When otavite (CdCO3) (R-3c) is calculated with PET-OMAD-S (machine-learned potential), the lattice thermal conductivity (κxx + κyy + κzz)/3 at 300 K is 3.802 W/(m K), the basal-plane (⊥ c) lattice thermal conductivity at T = 300 K is 3.870 W/(m K), the κL,c(300 K) is 3.666 W/(m K) and the average lattice thermal conductivity of the isotopically pure crystal at 300 K is 3.841 W/(m K).
When C1 N1 Nb1 Ti1 (P3m1, no. 156) is calculated with WC, the volume per atom is 10.6 Å3/atom.
When chalcopyrite Ga2PAs (I-42d) is calculated with PBEsol, the density is 4.779 g/cm^3, the average nearest-neighbour interatomic distance is 2.381 Å, the length of lattice vector a is 5.547 Å, the unit-cell edge length c is 11.08 Å and the mean distance d_avg of the 4 nearest atoms from the Ga site is 2.402 Å.
We ran PBEsol0 on rocksalt CaTe (Fm-3m, no. 225) and found that its calculated band-gap energy is 2.86 eV. Measurements on it find an optical gap of 4.1 eV.
When antifluorite Na2Se (Fm-3m) (+3% biaxial strain in the (001) plane) is calculated with GW (G₀W₀@PBE), the calculated band-gap energy is 3.48 eV.
We ran LAK on MgAl2O4 spinel (Fd-3m) (remark: doubtful: it includes the strain energy of another functional's geometry) and found that its heat of formation is -3.30 eV/atom. Experiment gives MgAl2O4 (Fd-3m) a formation enthalpy of -2310.4 kJ/mol (298 K).
When Pt (Fm-3m, no. 225) is calculated with PW91, the near-Fermi-level density of states (DOS, window half-width ≈ 0.2 eV) is 1.882 states/eV per atom, the Fermi-surface average of vF is 4.097 10⁵ m/s, the direction-averaged Drude plasma frequency is 8.473 eV and the orientation-averaged ρλ product is 3.600 10⁻¹⁶ Ω m². As measured, Pt (Fm-3m) has a plasma energy of 5.1 eV.
When ordered Sn0.25Si0.75 (P-4m2, no. 115) is calculated with GFN1-xTB (tight binding), the volume per atom is 24.1 Å3/atom.
We ran AM05 on B1 Nb1 V1 (P3m1, no. 156) (remark: doubtful: it includes the strain energy of another functional's geometry) and found that its heat of formation is -0.22 eV/atom.
When As2 Hg1 O6 (P-31m, no. 162) is calculated with PBEsol, the volume per atom is 11.6 Å3/atom. In experiments on it, the volume is 11.28 Å³/atom (293 K, diffraction).
When ordered Hg0.5Zn0.5S (P6_3mc, no. 186) is calculated with PET-OMat-S (machine-learned potential), the shear modulus (VRH average) is 22.68 GPa, the Young's modulus (Voigt–Reuss–Hill average) is 60.09 GPa, the C11 is 83.48 GPa, the C12 is 43.02 GPa, the C13 is 38.61 GPa and the C33 is 108.6 GPa.
We ran PBEsol on C1 Hf1 Mo1 (R3m, no. 160) and found that its frequency of the lowest Γ-point optical mode (negative values denote imaginary frequencies) is 164.0 cm⁻¹.
We ran r²SCAN on Ca1 Ge1 H1 Sc1 (P3m1, no. 156) (on the lattice of CaGaGeH) and found that its calculated band-gap energy is 0.94 eV.
We ran r²SCAN on C1 Mo1 Ti1 (P3m1, no. 156) and found that its heat of formation is -0.56 eV/atom.
When BAlN2 (P3m1) is calculated with PBEsol, the electron effective mass is 0.49 m_e.
We ran PBEsol on As1 Ga3 P2 (I-4m2, no. 119) and found that its electron effective mass is 0.09 m_e.
When Cu3Au-type HfRh3 is calculated with SCAN, the calculated band-gap energy is 0.00 eV. In experiments on it, the band gap is 0 eV (Cu3Au type, a metal, no gap).
We ran PBE+rVV10L on Ca1 Cu1 P1 (P6_3/mmc, no. 194) and found that its calculated band-gap energy is 0.00 eV. In the lab, Ca1 Cu1 P1 (hexagonal, planar Cu-P sheets, P63/mmc) shows a band gap of 0.9 eV (film, optical transmission and reflection).
We ran PBEsol on Cd2 Mg1 Te3 (P3m1, no. 156) and found that its C13 is 27.16 GPa, its C33 is 63.51 GPa, its C44 is 11.44 GPa, its ν_VRH is 0.350, its speed of sound (longitudinal, polycrystalline) is 3.340 km s⁻¹ and its polycrystalline shear wave velocity is 1.604 km s⁻¹.
When Mo (Im-3m, no. 229) (+3% uniaxial strain along [111]) is calculated with revPBE, the product of resistivity and electron mean free path in the ab plane is 6.303 10⁻¹⁶ Ω m², the product of resistivity and electron mean free path along the c direction is 6.138 10⁻¹⁶ Ω m², the E(ε) − E(0) is 10.77 meV per atom and the applied uniaxial stress (σ > 0 for tension) is 6.473 GPa.
We ran PBEsol on NaTl-type LiGa (-3% biaxial strain in the (001) plane, other dimensions held) and found that its ħω_p,c is 2.944 eV, its orientation-averaged ρλ product is 45.39 10⁻¹⁶ Ω m², its product of resistivity and electron mean free path in the ab plane is 50.03 10⁻¹⁶ Ω m², its product of resistivity and electron mean free path along the c direction is 38.29 10⁻¹⁶ Ω m², its E(ε) − E(0) is 9.395 meV per atom and its average in-plane stress (tensile positive) is -3.891 GPa.
We ran LDA on Rb1 S2 Y1 (R-3m, no. 166) and found that its calculated band-gap energy is 1.97 eV. As measured, Rb1 S2 Y1 (R-3m) has a band gap of 4.04 eV (doped, band edge in photoluminescence excitation).
We ran r²SCAN on Hf1 N4 Ta1 Ti2 (I-4m2, no. 119) and found that its heat of formation is -1.70 eV/atom.
We ran r²SCAN on gamma′-TaCo3 and found that its volume per atom is 11.7 Å3/atom. As measured, it has a volume of 12.36 Å³/atom (diffraction).